First-principles data

Compound & Space group & Case & Theory & Remark & ΔH$_{f}$ [eV per atom] & experiment \\
\hline
ordered Pd$_{2}$AgZn$_{0.5}$Hg$_{0.5}$ & No. 47 & 3 + 3 superlattice & PBEsol & - & -0.24 & - \\
WMoRu2 & P4/mmm & - & PET-OMat-S (machine-learned potential) & - & 0.06 & - \\
CuAsSe & Pnma & - & HSE06 & doubtful: it includes the strain energy of another functional's geometry & -0.22 & - \\
Cs2SnGeI6 & Fm-3m & 1 + 1 superlattice & PBEsol & - & -1.09 & - \\
Y$_{2}$Cr$_{2}$In & No. 65 & - & PBEsol & - & 0.10 & - \\
Nb2CoIrNi8 & Pmn21 & 2 + 2 superlattice & r2SCAN & - & -0.23 & - \\
ordered Ta$_{0.5}$Nb$_{0.5}$Pd$_{3}$ & No. 25 & 1 + 1 superlattice & LDA & doubtful: it includes the strain energy of another functional's geometry & -0.48 & - \\
TaNbCr3Co & P2/m & 1 + 1 superlattice & AM05 & doubtful: it includes the strain energy of another functional's geometry & -0.10 & - \\
Zn$_{4}$Ga$_{2}$MgAl & No. 12 & 1 + 1 superlattice & optB88-vdW & doubtful: it includes the strain energy of another functional's geometry & 0.01 & - \\
Co$_{2}$NiCuAl$_{2}$In$_{2}$ & No. 6 & 2 + 2 superlattice & PBEsol & - & -0.21 & - \\
gadolinium indate & No. 164 & 2 + 2 superlattice & PBEsol & - & -2.52 & - \\
SrAgAu$_{4}$ & No. 187 & - & HSE06 & doubtful: it includes the strain energy of another functional's geometry & -0.41 & - \\
NbRuCoAl & No. 216 & - & SOGGA & - & -0.46 & - \\
LiCo$_{2}$Si & No. 225 & - & PBEsol & - & -0.46 & - \\
Cr3Mo3Ge2 & R-3 & 2 + 2 superlattice & r²SCAN+rVV10 & - & -0.01 & - \\
ordered VCuAl$_{0.5}$In$_{0.5}$ & No. 129 & 2 + 2 superlattice & PBEsol & - & -0.09 & - \\
Pd$_{5}$Sn & No. 65 & - & r2SCAN & - & -0.35 & - \\
ZrTl$_{6}$ & No. 225 & - & HSE06 & - & 0.08 & - \\
FeCo$_{2}$Ga & No. 225 & - & PBEsol & - & -0.25 & formation enthalpy = -103 kJ/mol (give or take 0.027, at 298 K, by direct synthesis calorimetry) \\
CaCe$_{3}$S$_{4}$ & No. 65 & - & r2SCAN & doubtful: it includes the strain energy of another functional's geometry & -2.27 & - \\
ZrNbCN & Pmma & - & LDA & doubtful: it includes the strain energy of another functional's geometry & -1.28 & - \\
tungsten(VI) oxide & No. 173 & - & PBEsol & doubtful: two programs disagree under PBEsol & -2.15 & WO3 (P21/c): formation enthalpy = -842.91 kJ/mol (single crystal, 298.15 K, bomb calorimetry) \\
YLuBi2O8 & C2 & 1 + 1 superlattice & SevenNet-l3i5 (machine-learned potential) & - & -2.01 & - \\
NbMoB$_{4}$ & No. 191 & 1 + 1 superlattice & RPA@r²SCAN & - & -0.50 & - \\